Computed values

PbCl2-type ThS2 (Pnma) by revPBE → lattice parameter along the a axis 7.311 Å, b-axis length 4.337 Å, cell length c 8.691 Å; vs experiment: a = 7.263, b = 4.267, c = 8.617 Å (diffraction, on the paper's own axes)
scheelite-type BaWO4 (I41/a) by r2SCAN meta-GGA → atomic volume 17.0 A^3/atom